Simulation summary

r²SCAN gives Zr$_4$IrZn$_3$ (Pmmm, no. 47) an energy of formation of -0.46 eV per atom.

r²SCAN gives Ca$_2$RhAu (P4/mmm, no. 123) an energy of formation of -0.59 eV per atom.

r2SCAN+U gives KMo(SO$_4$)$_2$ (P-3, no. 147) an energy of formation of -1.86 eV per atom.

r²SCAN predicts that Eu(OH)Cl (P6$_3$mc, no. 186) has an energy of formation of -2.29 eV per atom.

r²SCAN gives Zr3Ir5 (Cmmm) an energy of formation of -0.85 eV per atom.

r²SCAN predicts that Ba$_3$SrRhO$_6$ (R-3c, no. 167) has an energy of formation of -2.46 eV per atom.

r²SCAN gives LaCo4Ge6 (I-42m) an energy of formation of -0.26 eV per atom.

r2SCAN+rVV10 predicts that Li$_3$OsBr$_8$ (C222, no. 21) has an energy of formation of -0.93 eV per atom.

r2SCAN+U predicts that Fe(SeO$_3$)$_2$ (P2$_1$/c, no. 14) has an energy of formation of -0.99 eV per atom.

r2SCAN+rVV10 gives C$_{15}$H$_{10}$F$_2$O (P-1, no. 2) an energy of formation of -0.19 eV per atom.

r2SCAN+rVV10 gives RbKSiS$_3$ (C2/m, no. 12) an energy of formation of -1.32 eV per atom.

r²SCAN predicts that Sc$_3$MgO (Cmcm, no. 63) has an energy of formation of -1.27 eV per atom.

r²SCAN gives Cr$_3$FeNi$_{12}$ (P4/mmm, no. 123) an energy of formation of -0.01 eV per atom.

r²SCAN predicts that LaCu$_2$PuO$_2$S$_2$ (P4mm, no. 99) has an energy of formation of -2.15 eV per atom.

r²SCAN predicts that HfNi$_8$ (I4/mmm, no. 139) has an energy of formation of -0.15 eV per atom.

r2SCAN+U predicts that SrPu(BO$_3$)$_2$ (R-3, no. 148) has an energy of formation of -3.14 eV per atom.

r²SCAN predicts that Nd$_2$As$_4$O$_9$ (P-1, no. 2) has an energy of formation of -2.20 eV per atom.

r²SCAN predicts that MnAu$_4$Zn$_7$ (P-1, no. 2) has an energy of formation of -0.17 eV per atom.

r2SCAN+rVV10 predicts that C$_{11}$H$_6$Li$_2$N$_6$O (Ima2, no. 46) has an energy of formation of -0.07 eV per atom.

r2SCAN+U predicts that Na2CaPuF8 (I-4m2) has an energy of formation of -3.74 eV per atom.

r²SCAN predicts that MgAu$_2$In (Pm, no. 6) has an energy of formation of -0.41 eV per atom.

r²SCAN predicts that Mn$_2$Ni$_5$Sn (Pbam, no. 55) has an energy of formation of -0.19 eV per atom.

r2SCAN+rVV10 predicts that K$_2$Ti(OH)$_6$ (R-3, no. 148) has an energy of formation of -1.70 eV per atom.

r²SCAN predicts that Rb$_2$BaTa$_2$O$_7$ (I4/mmm, no. 139) has an energy of formation of -2.97 eV per atom.

r²SCAN predicts that La$_6$AgAl$_2$ (Immm, no. 71) has an energy of formation of -0.20 eV per atom.

r²SCAN gives Nd$_2$MgGe$_2$ (P4/mbm, no. 127) an energy of formation of -0.86 eV per atom.

r²SCAN predicts that TaFe$_2$Pt (I-4m2, no. 119) has an energy of formation of -0.29 eV per atom.

r2SCAN+U predicts that Cs$_3$Pu$_4$Cl$_{12}$ (Im-3, no. 204) has an energy of formation of -2.35 eV per atom.

r2SCAN+U predicts that LiUSiO$_5$ (C2/c, no. 15) has an energy of formation of -3.14 eV per atom.

r²SCAN predicts that KH$_3$F$_4$ (R-3c, no. 167) has an energy of formation of -2.08 eV per atom. In experiments on it, the formation enthalpy is -1577 kJ/mol, or -2.043 eV/atom (298.15 K, National Bureau of Standards evaluated thermochemical data).

r2SCAN+U predicts that MgUF$_6$ (Fm-3m, no. 225) has an energy of formation of -3.90 eV per atom.

r2SCAN+rVV10 gives Ag$_2$CdCl$_6$ (P2$_1$/c, no. 14) an energy of formation of -0.84 eV per atom.